Calculated properties

ZrTiSe4 (#10), uniaxially strained by -2% along [010]; LDA; volume per atom: 21 Å³ per atom; vs experiment: unstrained ZrTiSe4 (P2/m): volume 23.13 Å³/atom (diffraction)
In2Ga2GeO8 (#12); MACE-MPA-0 (machine-learned potential); volume per atom: 13 Å³ per atom
FeCo3 (I4/mmm); r2SCAN+rVV10; volume per atom: 11 Å³ per atom
A15 V3Sn, biaxially strained by -0.5% in the (111) plane; PBEsol; volume per atom: 15 Å³ per atom; vs experiment: unstrained V3Sn (Pm-3n): volume 15.44 Å³/atom (diffraction)
Ti2S3Se (#6); rev-vdW-DF2; volume per atom: 19 Å³ per atom
Bi3RuTi2O9 (#12); r2SCAN; volume per atom: 13 Å³ per atom
Ag2HgSnSTe3 (#8), biaxially strained by +1.6% in the (010) plane; r2SCAN; volume per atom: 32 Å³ per atom
2H-TaS2 (P63/mmc), +0.5% biaxial strain in the (0001) plane; r2SCAN+D3(BJ)-ATM; volume per atom: 20 Å³ per atom; vs experiment: unstrained TaS2 (P63/mmc): volume 19.18 Å³/atom (diffraction)
CrAu5 (#12), uniaxially strained by -2% along [001]; PET-OMat-S (machine-learned potential); volume per atom: 17 Å³ per atom
BeHg2SSe2 (#36); mBEEF; volume per atom: 23 Å³ per atom
CoRu2Au (#123); PBEsol; volume per atom: 13 Å³ per atom
CaTl2Bi2 (#63); PET-MAD-S 1.6 (machine-learned potential) (remark: doubtful: it relaxed to a cell whose proportions differ from the given one's by over 8%); volume per atom: 31 Å³ per atom